Computed values

According to rev-vdW-DF2, As4 Te3 (No. 166) (uniaxially strained by +1.5% along [0001]) (remark: doubtful: the k-mesh, or the interpolation on it, may be too coarse) has a DOS near E$_F$ (about ±0.4 eV) of 0.214 states/eV per atom.
At the PBEsol+SOC level, Ge1 In1 Pu2 (No. 123) (remark: not the ground state) shows a DOS near E$_F$ (about ±0.4 eV) of 2.183 states/eV per atom, a largest local magnetic moment (spin contribution) of 4.978 μ_B and a magnitude of the largest atomic orbital magnetic moment of 2.045 μ_B.
According to r²SCAN+D3(BJ), Nb1 Te2 (No. 187) (uniaxial [1$\bar{1}$00] strain of -3%, laterally clamped) has a DOS near E$_F$ (about ±0.4 eV) of 0.735 states/eV per atom, a strain energy of 7.684 meV atom⁻¹ and a σ$_{uniaxial}$ (tensile > 0) of -3.399 GPa.
At the TM level, ordered Hf$_{0.125}$Zr$_{0.875}$Si (No. 8) shows a DOS near E$_F$ (about ±0.4 eV) of 0.306 states/eV per atom.
At the r²SCAN level, Au1 In2 (No. 62) ((100) plane strained biaxially by +1.6%, remaining dimensions unchanged) shows a DOS near E$_F$ (about ±0.4 eV) of 0.396 states/eV per atom, a strain energy of 5.370 meV atom⁻¹ and an average in-plane stress (tensile positive) of 2.245 GPa.
At the GGA-PBEsol level, Co1 Ir3 La18 Ni2 (No. 2) (at 6 GPa) shows a DOS near E$_F$ (about ±0.4 eV) of 1.053 states/eV per atom.
At the GFN1-xTB (tight binding) level, Mo3 S8 V1 (No. 25) (remark: doubtful: it relaxed to a cell whose proportions differ from the given one's by over 8%) shows a DOS near E$_F$ (about ±0.4 eV) of 0.486 states/eV per atom.
At the SG4 level, SnPt3Te8 (P-3m1) shows a DOS near E$_F$ (about ±0.4 eV) of 0.407 states/eV per atom.
According to BEEF-vdW, C$_{14}$H$_8$CuP$_6$O$_2$ (No. 2) (at 3 GPa) has a DOS near E$_F$ (about ±0.4 eV) of 0.102 states/eV per atom.
According to SOGGA11, Mn1 Pt7 (No. 139) (uniaxially strained by +2.25% along [001]) has a DOS near E$_F$ (about ±0.4 eV) of 1.128 states/eV per atom and a largest local magnetic moment (spin contribution) of 3.846 μ_B.
According to r²SCAN, Co3 In12 Ni1 (No. 38) (at 1.5 GPa) has a DOS near E$_F$ (about ±0.4 eV) of 0.417 states/eV per atom.
According to AM05, B1 Co2 (No. 140) (FM ordering) has a DOS near E$_F$ (about ±0.4 eV) of 1.049 states/eV per atom, a spin polarization near the Fermi level of -51.07 % and a largest local magnetic moment (spin contribution) of 1.027 μ_B. Experimentally, B1 Co2 (tetragonal I4/mcm) has an ordered moment of 0.76 μB (for Co, magnetization).
At the HSE06 level, Mn1 Ru4 Si3 (No. 139) (at the lattice parameters of MnRu$_4$Ge$_3$) shows a DOS near E$_F$ (about ±0.4 eV) of 0.286 states/eV per atom and a largest local magnetic moment (spin contribution) of 4.128 μ_B.
At the GGA-PBEsol level, Al1 Co1 Li1 Nb1 (No. 215) shows a DOS near E$_F$ (about ±0.4 eV) of 0.540 states/eV per atom and an E − E(F$\bar{4}$3m ordering) of 183.2 meV atom⁻¹.
At the LDA level, Co2 Fe9 Ni1 (No. 123) shows a DOS near E$_F$ (about ±0.4 eV) of 0.986 states/eV per atom, a spin polarization near the Fermi level of -23.13 % and a largest local magnetic moment (spin contribution) of 2.520 μ_B.
According to rev-vdW-DF2, Hf4ZrS9Te (P3m1) (+0.5% biaxial strain in the (0001) plane) has a DOS near E$_F$ (about ±0.4 eV) of 0.190 states/eV per atom, a strain energy of 0.532 meV atom⁻¹ and an average in-plane stress (tensile positive) of 0.725 GPa.